rev-vdW-DF2 predicts that Hg substituting for Al (site 1 of 2) in Ga3Al2N4P [Cm] (1 in 6) (remark: doubtful) has a total spin magnetic moment of the cell of 0.112 Bohr magnetons and a maximum local spin moment of 0.017 Bohr magnetons.
optPBE-vdW predicts that aluminum incorporated on the silicon sublattice in tetragonal HfRh4Zn2Si [P4/mmm, tetragonal] (substituted fraction x = 1/4) (remark: doubtful: it includes the strain energy of another functional's geometry) has a substitution energy of -0.86 eV.
r²SCAN+SOC gives a neutral copper self-interstitial in tetragonal ordered ZrCuSiAs0.5P0.5 [P4mm, tetragonal] (32-atom simulation cell, with respect to the elemental phases) (remark: doubtful: it includes the strain energy of another functional's geometry) a formation energy E_f of 1.30 eV.
DFT (PBEsol) gives CrRuIrGa [F-43m] (remark: not the ground state; without LO-TO splitting) an ω_max(Γ) of 237 1/cm.
hybrid DFT (HSE06) predicts that the (11-20) rhombohedral ordered In0.75Ga0.25P0.25Sb0.75 surface [R3m, rhombohedral] (11.1 Å thick layer) has an E_vac − E_VBM of 5.00 eV.
hybrid DFT (HSE06) gives Mn2FeGa [F-43m] a theoretical E_gap of 0.00 eV.
DD-r²SCANH gives calcium incorporated on the magnesium sublattice in tetragonal KMg4Sb3 [P4/mmm, tetragonal] (substituted fraction x = 1/16) a theoretical maximum bandgap in the neighbourhood of the Fermi energy of 1.531 eV and a theoretical E_gap (HOMO-LUMO) of 1.531 eV.
HSE03 predicts that the (001) tetragonal Ta3Au2 surface [I4/mmm, tetragonal] (22.8 Å thick layer) has a WF of 4.92 eV.
r²SCAN+D3(BJ)-ATM predicts that the (101) tetragonal Cu2ZrF8 surface [I422, tetragonal] (4.7 Å thick layer) has a surface energy of 0.49 J m⁻².
DFT (r2SCAN) gives a neutral missing sodium atom in orthorhombic NaGaBr4 [Pnma, orthorhombic] (24 atoms per supercell) a total spin magnetic moment of the cell of 1 Bohr magnetons and a maximum local spin moment of 0.126 Bohr magnetons.
r²SCAN+D3(BJ)-ATM gives the (100) surface of La2Y2Ge2O [I4/mmm] (9.1 Å film) an electronic density of states near the Fermi level (within about 0.2 eV) of 0.844 states/eV per atom.
r²SCAN+rVV10 gives nickel incorporated on the zinc sublattice in monoclinic LaZnC [C2/m, monoclinic] (substituted fraction x = 1/8) a substitution energy of 0.40 eV.
DFT (PBEsol) gives hexagonal Y3Pt2AgIn3 [P-62m, hexagonal] a bulk modulus of 101 GPa.
hybrid DFT (HSE06) gives monoclinic ordered MgGeP0.5SbAs0.5 [C2, monoclinic] a mass per unit volume of 4.186 g/cm³, an average nearest-neighbor distance of 2.493 Å, an a of 12.97 Å, a lattice parameter b of 6.205 Å, a unit-cell parameter c of 6.024 Å and a cell angle beta (conventional cell) of 117.2 degrees.
sX-LDA gives the (110) orthorhombic IrAl3 surface [Pnma, orthorhombic] (7.8 Å thick layer) a theoretical E_gap of 0.00 eV.
hybrid DFT (HSE06) predicts that Pt substituting for Fe (next to 3 Fe and 5 Si) in Fe11Si5 [Pm-3m] (1 in 22) (remark: doubtful: the cells may differ in a second way, such as a distortion that only some of them made, so their differences needn't come from the stated change) has an electronic density of states near the Fermi level (within about 0.4 eV) of 0.294 states/eV per atom, a degree of spin polarisation around E_F of -22.62 % and a total spin magnetic moment of the cell of 55.07 Bohr magnetons.
hybrid DFT (HSE06) gives the (11-20) rhombohedral ordered Cd0.2Zn0.8Se0.8Te0.2 surface [R3m, rhombohedral] (4.1 Å thick layer) an E_vac − E_VBM of 6.33 eV.
hybrid DFT (HSE06) predicts that monoclinic VMoSn3Te10 [Cm, monoclinic] has an electronic density of states near the Fermi level (within about 0.4 eV) of 0.401 states/eV per atom, a degree of spin polarisation around E_F of -0.40 % and a maximum local spin moment of 1.842 Bohr magnetons.
In experiments on MnSe (F-43m), the volume is 24.64 Å³/atom (diffraction). DFT (r2SCAN) gives zinc-blende MnSe a volume of 26.0 Å³ per atom.
PBEsol+DMFT gives tantalum incorporated on the hafnium sublattice (14-fold site) in trigonal Hf6CoP2 [P31m, trigonal] (substituted fraction x = 1/18) a largest long-lived d-shell local moment in the paramagnetic state of 0.103 Bohr magnetons and a largest instantaneous d-shell moment m_inst of 1.438 Bohr magnetons.
rev-vdW-DF2 predicts that a neutral missing hafnium atom in orthorhombic ordered Hf0.5Ti1.5CN [Pmmm, orthorhombic] (32 atoms per supercell) has an electronic density of states near the Fermi level (within about 0.4 eV) of 0.281 states/eV per atom.
HSE03 predicts that tetragonal SrYSe2F [P4/nmm, tetragonal] has a theoretical direct gap E_g,dir of 0.628 eV.
DFT (r2SCAN) gives CdGeP2 chalcopyrite an isotropic shear modulus μ (Hill approximation) of 39.22 GPa, a VRH Young's modulus of 100.1 GPa, a C11 of 113.4 GPa, a C12 of 53.94 GPa, a C13 of 58.57 GPa and a C33 of 100.6 GPa.
r²SCAN+rVV10 gives molybdenum incorporated on the germanium sublattice in MgAgAs-type TiPtGe (substituted fraction x = 1/8) a substitution energy of 4.39 eV.
DFT (PBEsol) predicts that tetragonal HfAgZn [I4mm, tetragonal] has a lowest zone-center optical phonon frequency (negative if imaginary) of 113.8 1/cm.
DFT (PBEsol) gives hexagonal CaCuAs [P-6m2, hexagonal] a bulk modulus of 72 GPa.
PET-OMat-S (machine-learned potential) predicts that a neutral aluminum antisite on the iron site in cubic BaFeAl3 [Pm-3m, cubic] (35-atom simulation cell, with respect to the elemental phases) has a formation energy E_f of 2.78 eV.
DFT (r2SCAN) predicts that a (10-10)-oriented film of CoAuSn4 (~8 Å thick ({211} of the parent cubic lattice)) has an electronic density of states near the Fermi level (within about 0.2 eV) of 0.553 states/eV per atom.
SevenNet-l3i5 (machine-learned potential) gives trigonal TiMo3N4 [P3m1, trigonal] a C44 of 67.99 GPa and a polycrystalline Poisson's ratio ν (Hill average) of 0.352.
DFT (PBEsol) predicts that the (001) orthorhombic CaSn2Bi2 surface [Cmcm, orthorhombic] (4.6 Å thick layer) has an average nearest-neighbor distance of 3.086 Å, a height difference between the highest and lowest nuclei in the film of 3.922 Å and a minimum interatomic distance of 3.004 Å.
DFT (PBEsol) gives the (100) surface of CrAl [P4/nmm] (11.9 Å film) a surface energy of 2.71 J m⁻².
r²SCAN+rVV10 predicts that monoclinic NiVO4 [C2/c, monoclinic] has a maximum local spin moment of 0.906 Bohr magnetons.